Simulation summary

Nb$_3$Mo$_3$Al$_2$ [R32, rhombohedral]; r2SCAN; computed VBM–CBM gap 0.00 eV
Sn$_4$S$_2$SeTe [Pm, monoclinic]; HSE06@PBE; computed VBM–CBM gap 0.61 eV
ScInN$_2$ [P4/mmm, tetragonal]; rSCAN; computed VBM–CBM gap 1.10 eV
In6Te3SeS2, sheet; LDA; computed VBM–CBM gap 1.13 eV
La3Ti2N3O4 [I-4m2], -1.5% biaxial strain in the (001) plane; PBE0; computed VBM–CBM gap 3.08 eV
Ti2VC3 [Immm], +0.5% biaxial strain in the (100) plane; PBEsol; computed VBM–CBM gap 0.00 eV
YSb [P63/mmc]; HSE06; computed VBM–CBM gap 0.00 eV
MgGeN2 [P3m1]; GW (G0W0 from PBE); computed VBM–CBM gap 1.26 eV [experiment: MgGeN2 (Pna21): band gap = 4.28 eV (film, optical transmittance)]
akimotoite (MgSiO3) [R-3], +3% biaxial strain in the (0001) plane; GW (G0W0 from PBE); computed VBM–CBM gap 7.78 eV [experiment: unstrained MgSiO3 (enstatite, Pbca): band gap = 8.8 eV (300 K, normal-incidence specular reflectance)]
CuFeC$_2$O$_6$ [R$\bar{3}$, rhombohedral], -2.25% biaxial strain in the (0001) plane; B3LYP; computed VBM–CBM gap 0.85 eV
LaPtSn [Pnma, orthorhombic], on the lattice of CePtSn; PBEsol; computed VBM–CBM gap 0.00 eV
Ni$_3$Ga [Fm$\bar{3}$m, cubic]; WC; computed VBM–CBM gap 0.00 eV [experiment: Ni3Ga (Cu3Au type, Pm-3m): band gap = 0 eV (a metal, no gap)]